First-principles data

PET-OMAD-S (machine-learned potential) run on hexagonal AsC2InMo4 [P-6m2] finished: softest optical mode frequency at q = 0 (negative if unstable) = 69.37 cm-1
RS-DDH+SOC run on monoclinic Br4PbSr [C2/m] finished: theoretical electronic band gap = 4.23 eV
MACE-MPA-0 (machine-learned potential) run on ZnAl2O4 spinel [Fd-3m] finished: average volume per atom = 9.8 A^3/atom [experiment: volume = 9.44 Å³/atom (diffraction)]
HSE06+D3(BJ) run on triclinic Nb2S8SnTi [P-1], uniaxial strain ∥ [001]: +3% finished: theoretical electronic band gap = 0.00 eV
PET-MAD-S 1.6 (machine-learned potential) run on tetragonal Ta2VW3 [P4/mmm] finished: average volume per atom = 16.1 A^3/atom
r2SCAN meta-GGA run on CsCaBrCl2 [P4/mbm] finished: average volume per atom = 33.2 A^3/atom
r2SCAN meta-GGA run on orthorhombic ordered CaMg0.5Cd0.5O2 [Cmmm] finished: mean clamped-ion dielectric constant = 3.958, n_avg (long-wavelength limit, mean over directions) = 1.989
DFT-LDA run on Ba2AgAs [R-3m] finished: formation energy from the elements = -0.62 eV atom⁻¹
r2SCAN meta-GGA run on Be2SnGeP2As2 [C2] finished: harmonic average of the effective mass of holes over crystal directions = 0.209 m0, max. Γ phonon freq. (computed cell) = 566.4 cm-1, BeSnPAs–BeGePAs mixing energy (I212121 endmembers as reference) = 11.52 meV per atom
Stillinger-Weber (force field) run on rhombohedral ordered Cd0.75Zn0.25S0.25Te0.75 [R3m], (11-20) in-plane biaxial strain of -3% (remark: without LO-TO splitting) finished: highest phonon wavenumber at q = 0 (without LO–TO splitting) = 353 cm-1
SCAN run on hexagonal HfTi2 [P-6m2] finished: formation energy from the elements = 0.05 eV atom⁻¹
DFT (PBEsol) run on γ-Ge3N4 [Fd-3m], at 2.5 GPa (remark: without LO-TO splitting) finished: highest phonon wavenumber at q = 0 (without LO–TO splitting) = 840 cm-1 [experiment: Ge3N4 (Fd-3m) at ambient pressure: highest zone-centre phonon = 856 cm⁻¹ (powder, Raman spectroscopy)]
rMS-RPBEl run on Ga4NP2Bi [R3m] finished: N(E) within ~0.2 eV of EF = 0.192 states/eV per atom
r2SCAN meta-GGA run on orthorhombic AlSi2Y2 [Immm] (remark: doubtful: two programs disagree under PBEsol) finished: Al-site bond length averaged over the 4 nearest neighbours = 2.625 Å
DFT (PBEsol) run on K2NiF4-type F4MgRb2 [I4/mmm], uniaxial strain ∥ [100]: +3% finished: softest optical mode frequency at q = 0 (negative if unstable) = 77.60 cm-1
PBE0 run on cubic GaH4Rb [F-43m], (111) in-plane biaxial strain of +1% finished: theoretical direct gap Eg,dir = 6.823 eV